Calculated properties

GaSe, isolated sheet / PBEsol+D3 / calculated smallest direct gap: 2.329 eV
rhombohedral Al5GaN6 (R32, rhombohedral) / HSE06@PBE / calculated smallest direct gap: 3.987 eV
trigonal PbBeSSe (P3m1, trigonal) / LDA / calculated smallest direct gap: 0.657 eV
PbHfO3 (R3m) / WC / calculated smallest direct gap: 2.927 eV [experimental value: PbHfO3 (perovskite, Pbam): band gap 3.4 eV (optical measurement)]
trigonal ZnMg2O3 (P-3m1, trigonal), +1.2% biaxial strain in the (0001) plane / LDA / calculated smallest direct gap: 3.342 eV
RbLaS2 (R-3m), +1.2% biaxial strain in the (10-10) plane / r2SCAN+D3(BJ)-ATM+SOC / calculated smallest direct gap: 3.175 eV
orthorhombic Ti2N2O (Cmc21, orthorhombic) / HSEsol / calculated smallest direct gap: 3.286 eV
hexagonal SrLiP (P-62m, hexagonal) / GW (G₀W₀@PBE) / calculated smallest direct gap: 2.170 eV